Simulation summary

According to PET-OMat-S (machine-learned potential), tetragonal F4 Tl2 V1 (space group I4/mmm, tetragonal) (-2% biaxial strain parallel to (110)) has a mean atomic volume of 17.9 Å³ per atom.
According to DFT (PBEsol), cubic Au1 In1 Ni2 (space group F-43m, cubic) has a mean atomic volume of 14.5 Å³ per atom.
According to TM, cubic Be5 Fe1 (space group F-43m, cubic) (-1.5% strain applied along the [001] axis) has a mean atomic volume of 8.0 Å³ per atom.
According to PET-OMat-S (machine-learned potential), tetragonal Al4 Ru5 W1 (space group P4/mmm, tetragonal) (pressure: 5 GPa) has a mean atomic volume of 13.6 Å³ per atom.
According to PET-OMat-S+D3(BJ) (machine-learned potential), rhombohedral Cd6 S5 Te1 (space group R3, rhombohedral) has a mean atomic volume of 26.6 Å³ per atom.
According to MACE-MPA-0 (machine-learned potential), tetragonal Ba2 Mo2 O5 P1 (space group P4/mmm, tetragonal) has a mean atomic volume of 15.9 Å³ per atom.
According to r2SCAN meta-GGA, trigonal Ge1 Si1 Ta1 (space group P3₁12, trigonal) has a mean atomic volume of 15.2 Å³ per atom.
According to GFN1-xTB (tight binding), orthorhombic C2 N1 Ti3 (space group Immm, orthorhombic) has a mean atomic volume of 9.6 Å³ per atom.
At the DFT (PBEsol) level, trigonal Gd2 In1 Pd6 (space group P-3m1, trigonal) (+1.5% strain applied along the [0001] axis) shows a mean atomic volume of 18.6 Å³ per atom.
According to SevenNet-0 (machine-learned potential), monoclinic Li1 O3 Ru1 (space group P2₁/m, monoclinic) has a mean atomic volume of 12.4 Å³ per atom.
According to PET-OMat-S+D3(BJ) (machine-learned potential), orthorhombic Ac1 Na1 Pb2 S4 (space group F222, orthorhombic) has a mean atomic volume of 25.8 Å³ per atom.
At the HSE06 hybrid DFT level, monoclinic Ga2 La3 Li2 (space group C2/m, monoclinic) shows a mean atomic volume of 26.7 Å³ per atom.
At the TPSS level, RbCd4Bi3 (space group P4/mmm) shows a mean atomic volume of 33.4 Å³ per atom.
At the r2SCAN meta-GGA level, rhombohedral Al2 As2 In3 P3 (space group R3m, rhombohedral) shows a mean atomic volume of 24.6 Å³ per atom.
At the PET-MAD-S 1.6 (machine-learned potential) level, CdH12TeO9 (space group R3) (at 4.5 GPa) shows a mean atomic volume of 8.6 Å³ per atom.
At the r2SCAN meta-GGA level, In2PAs (space group P4/mmm) shows a mean atomic volume of 21.9 Å³ per atom.
According to r2SCAN meta-GGA, tetragonal Mn1 Ru1 Ta2 (space group P4/mmm, tetragonal) has a mean atomic volume of 14.9 Å³ per atom.
At the DFT-LDA level, cubic Cr1 Fe4 Rh1 (space group F-43m, cubic) (+1.5% biaxial strain parallel to (001)) (remark: doubtful) shows a mean atomic volume of 11.2 Å³ per atom.
According to SOGGA, Ca3SiO (space group Imma) (+0.5% uniaxial strain along [010]) has a mean atomic volume of 20.3 Å³ per atom. Measurements on unstrained Ca3SiO (Pnma) find a volume of 20.98 Å³/atom (diffraction).
According to MACE-MPA-0 (machine-learned potential), Mo4CrSi3 (space group I4/mcm) (-0.5% biaxial strain in the (100) plane) has a mean atomic volume of 13.6 Å³ per atom.
At the r2SCAN meta-GGA level, tetragonal Ge1 In4 P2 Te1 (space group I-42m, tetragonal) shows a mean atomic volume of 29.0 Å³ per atom.
At the PET-OMat-S (machine-learned potential) level, tetragonal Ca2 Cs1 P2 Rb1 (space group P4mm, tetragonal) shows a mean atomic volume of 34.5 Å³ per atom.
At the PET-OMat-S (machine-learned potential) level, orthorhombic Ru6 Ta1 Ti5 (space group Cmmm, orthorhombic) (-1% biaxial strain parallel to (100)) shows a mean atomic volume of 14.7 Å³ per atom.
According to r2SCAN meta-GGA, tetragonal Al5 Nb1 Rh4 (space group P4/mmm, tetragonal) has a mean atomic volume of 13.9 Å³ per atom.
At the DFT (PBEsol) level, rhombohedral Ba2 Bi1 I1 (space group R-3m, rhombohedral) shows a mean atomic volume of 44.7 Å³ per atom.
According to r2SCAN meta-GGA, Sr2Pd3CuBi4 (space group P-4m2) (-0.8% uniaxial strain along [100]) has a mean atomic volume of 25.4 Å³ per atom.
According to HSE06 hybrid DFT, orthorhombic Li2 Si1 Te3 (space group Imm2, orthorhombic) has a mean atomic volume of 29.3 Å³ per atom.
At the PBEsol+D3 level, B3AlN4 (space group Amm2) shows a mean atomic volume of 7.0 Å³ per atom.
According to DFT (PBEsol), Sn4C2TeSe (space group P-6m2) has a mean atomic volume of 19.8 Å³ per atom.
At the DFT (PBEsol) level, orthorhombic C3 Si2 W1 (space group Cmc2₁, orthorhombic) shows a mean atomic volume of 10.9 Å³ per atom.
At the MACE-MPA-0 (machine-learned potential) level, hexagonal Ba1 Mo1 Se3 (space group P6₃/mmc, hexagonal) shows a mean atomic volume of 25.4 Å³ per atom.
According to DFT (PBEsol), MnNi5Ga6 (space group Immm) (-1% biaxial strain in the (001) plane) (remark: not the ground state) has a mean atomic volume of 11.8 Å³ per atom.